Crystal & Symmetry & Case & Functional & Remark & Result & measured \\
\hline
InAlP2 & Pmn21 & - & GGA-PBEsol & - & theoretical band gap 1.46 eV & In0.5Al0.5P (zincblende random alloy, F-43m): smallest direct gap 2.6 eV (film, low-temperature optical absorption) \\
TaW & Cmmm & - & GGA-PBE & - & lattice constant a 3.238 Å; lattice constant b 4.612 Å; lattice constant c 4.557 Å; density 17.80 g/cm³; mean distance to the nearest neighbour 2.795 Å & - \\
CsAuSe & Cmcm & - & PBE+SOC & - & electron effective mass 0.41 electron masses & - \\
Ba2YTaO6 & P4/mmm & +1% uniaxial strain along [110] & CHGNet 0.3.0 (machine-learned potential) & - & energy relative to the unstrained cell 0.970 meV/atom; uniaxial stress, positive in tension 1.937 GPa & - \\
YSc2InN4 & R-3m & - & optB88-vdW & - & hole mass (harmonic mean over directions) 0.416 m_e & - \\
LaYIn2O6 & P3m1 & - & WC & doubtful: it includes the strain energy of another functional's geometry & formation energy -2.54 eV per atom & - \\
AgBiNCl & R3m & - & rev-vdW-DF2 & - & lattice constant a 3.633 Å; lattice constant c 20.51 Å; density 7.785 g/cm³; mean distance to the nearest neighbour 2.517 Å & - \\
MgMnOSe & Pm & +2% biaxial strain in the (010) plane & GGA-PBE & - & magnetic moment 0.00 μB per atom & - \\